DFT results

r2SCAN+rVV10, quasi-harmonic to first order predicts that CsDyCdTe3 (cesium dysprosium cadmium telluride) (Cmcm) has a thermal pressure coefficient at 300 K by r2SCAN of 1.27 MPa/K, a mean Grüneisen parameter at 300 K by r2SCAN of 1.15 and a mean linear thermal expansion at 300 K by r2SCAN of 20.6 10⁻⁶/K. r2SCAN+rVV10, quasi-harmonic to first order predicts that rock-salt PbSe has a thermal pressure coefficient at 300 K by r2SCAN of 3.28 MPa/K, a mean Grüneisen parameter at 300 K by r2SCAN of 2.33 and a mean linear thermal expansion at 300 K by r2SCAN of 20.4 10⁻⁶/K. When it is measured, the Grüneisen parameter is 2 (powder, 298 K, thermodynamic) and the linear thermal expansion coefficient is 19.4 10⁻⁶/K (cubic, 300 K). r2SCAN+rVV10, quasi-harmonic to first order gives cubic Laves phase Al2La a thermal pressure coefficient at 300 K by r2SCAN of 2.36 MPa/K, a mean Grüneisen parameter at 300 K by r2SCAN with dispersion forces of 1.34 and a mean linear thermal expansion at 300 K by r2SCAN with dispersion forces of 11.21 10⁻⁶/K. r2SCAN+rVV10, quasi-harmonic to first order predicts that Cs4V2O7 (C2/m) has a thermal pressure coefficient at 300 K by r2SCAN of 2.71 MPa/K, a mean Grüneisen parameter at 300 K by r2SCAN with dispersion forces of 1.715 and a mean linear thermal expansion at 300 K by r2SCAN of 28.0 10⁻⁶/K. r2SCAN+rVV10, quasi-harmonic to first order predicts that NaSn4Se5 (sodium tin selenide) (I4/m) has a thermal pressure coefficient at 300 K by r2SCAN of 4.16 MPa/K, a mean Grüneisen parameter at 300 K by r2SCAN of 2.63 and a mean linear thermal expansion at 300 K by r2SCAN of 27.8 10⁻⁶/K.